Computed values

Crystal & Space group & Case & observed & Method & Volume per atom [A^3/atom] \\
\hline
rutile SnO2 & P42/mnm & - & volume 11.92 Å³/atom (diffraction) & AM05 & 12.2 \\
face-centered cubic cobalt metal & - & (001)-plane biaxial strain: -2.4% & unstrained Co (Fm-3m): volume 11.13 Å³/atom (diffraction) & PET-OMat-S (machine-learned potential) & 10.6 \\
Eu7Tl3C2 & Cmmm, No. 65 & - & - & PBE+U & 30.3 \\
SiC3 & P-4m2, No. 115 & (001)-plane biaxial strain: +3% & - & Tersoff (force field) & 9.2 \\
HfZr2TiO8 & P-42m, No. 111 & external pressure of 2.5 GPa & - & PET-OMAD-S (machine-learned potential) & 10.6 \\
MgScGaC2 & P-4m2 & - & - & LDA & 13.9 \\
Sn2CGe & R3m, No. 160 & +2% uniaxial deformation along [1-100] & - & PBEsol & 22.0 \\
PbSnSTe & R3m, No. 160 & - & - & PBEsol & 28.0 \\
Na2MgPb & P63/mmc & - & volume 28.75 Å³/atom (293 K, diffraction) & PBEsol & 28.6 \\
double perovskite Rb2AgSbCl6 & - & - & - & CHGNet 0.3.0+D3(BJ) (machine-learned potential) & 29.3 \\
WZrS3Se & P3m1, No. 156 & (0001)-plane biaxial strain: +1.2% & - & r2SCAN+D3(BJ) & 21.1 \\
SnSi7C8 & Pm, No. 6 & (001)-plane biaxial strain: -1.5% & - & GFN1-xTB (tight binding) & 11.2 \\
W5GeSi9 & Imm2, No. 44 & - & - & PBEsol & 13.6 \\
anatase-type zirconium(IV) oxide & - & - & ZrO2 (P21/c): volume 11.72 Å³/atom (diffraction) & PBEsol & 14.2 \\
Sr2MnBiO6 & Fm-3m, No. 225 & - & - & PBEsol & 13.1 \\
2H-CuInO2 & P63/mmc & - & CuInO2 (R-3m): volume 13.60 Å³/atom (diffraction) & PET-OMat-S (machine-learned potential) & 14.2 \\